Computed values

gamma-TiCu(001) surface [P4/nmm, No. 129], 11.9-Å-thick slab by PBE => surface energy 2.52 J/m²
ScGa2AlN4 [P-42m, No. 111], Cd replacing Al, 1 out of 4 by PBEsol => lattice constant a 4.587 Å, lattice constant c 4.611 Å, mean distance from the doped site to its 4 nearest neighbours 2.204 Å, change in volume per atom 2.490 %
galena (PbS), (001) surface plane, 14.9-Å-thick slab by PBE => computed band gap 0.84 eV; vs observed: bulk PbS (Fm-3m): band gap = 0.41 eV (powder, diffuse reflectance)
RuAl2(110) surface [I4/mmm, No. 139], 17.7-Å-thick slab by WC => computed band gap 0.00 eV; vs observed: bulk RuAl2 (Fddd): band gap = 0.3 eV (polycrystal, 95% dense, Arrhenius fit of resistivity above 500 K)
CoTe2 [Pnnm], (010) surface, 9.3 Å film by r2SCAN (remark: doubtful: it includes the strain energy of another functional's geometry) => surface energy 0.31 J/m²
CaAgNiP2 [I-4m2, No. 119] by MACE-MPA-0 (machine-learned potential) => volume 16.7 Å³ per atom
TiIrO4 [Cmmm, No. 65] by MACE-MPA-0 (machine-learned potential) => lowest optical phonon at the zone centre (negative if imaginary) -174.7 cm⁻¹
TiSiC2 [P63mc, No. 186] by PBE => bulk modulus 178 GPa
Sc4AlInN6(010) surface [Cmmm, No. 65], 6.7-Å-thick slab by RPBE => ionization energy 3.52 eV
Ge2CO2 [I-4m2, No. 119], two-dimensional (2D) nanosheet, thickness of 3 layers by r2SCAN+D3(BJ) => electron effective mass 0.31 electron masses
Mo3CP2(10-10) surface [R32, No. 155], 7.8-Å-thick slab by PBEsol => mean distance to the nearest neighbour 2.225 Å, distance between the film's outermost nuclei 6.843 Å, shortest distance between two atoms 1.975 Å
ZnSnO3(100) surface [C2/m, No. 12], 6.3-Å-thick slab by PBE => mean distance to the nearest neighbour 1.981 Å, distance between the film's outermost nuclei 4.357 Å, shortest distance between two atoms 1.952 Å
ScIn2AlO6 [R3, No. 146], neutral Al on the Sc site, pure-element reservoirs, 40-atom supercell by SevenNet-l3i5+D3(BJ) (machine-learned potential) => formation energy 1.63 eV
Ti2TaNi2Al11 [P4mm, No. 99], neutral vacant Al site (site 7 of 7), 32-atom host supercell by PBEsol => density of states within about 0.4 eV of the Fermi level 0.419 states/eV per atom
fcc Zn(001) surface, 3.8-Å-thick slab by PBEsol (remark: doubtful: the k-mesh, or the interpolation on it, may be too coarse) => density of states within about 0.2 eV of the Fermi level 0.515 states/eV per atom
InAlTe3 [R-3, No. 148], Sn replacing Al, 1 out of 6 by PBEsol => lattice constant a 7.225 Å, lattice constant c 19.69 Å, mean distance from the doped site to its 6 nearest neighbours 2.970 Å, change in volume per atom 1.850 %
TaNbN2 [Imm2], neutral Ta vacancy, 32-atom cell, from the pure elements by LDA => formation energy 3.95 eV
ZrWC2(11-20) surface [P-6m2, No. 187], 4.6-Å-thick slab by r2SCAN => work function 3.80 eV
In6TeS5, two-dimensional (2D) nanosheet by LDA (remark: doubtful) => electron affinity 4.76 eV
Ge5C3(010) surface [Cm, No. 8], 6.7-Å-thick slab by rev-vdW-DF2 => electron affinity 4.42 eV
Ga4AlP5 [Imm2], (100) surface, 3.9 Å film by PBE0@PBE => ionization energy 6.52 eV
Al2InB3SbAs5 [Cm, No. 8] by r2SCAN => formation energy -0.01 eV per atom
Ga2Al2AsSb3 [Pm] by r2SCAN => formation energy -0.29 eV per atom
fluorite-type CoSi2 [Fm-3m], (111) surface, 12.4 Å film by LDA (remark: doubtful: it includes the strain energy of another functional's geometry) => surface energy 1.75 J/m²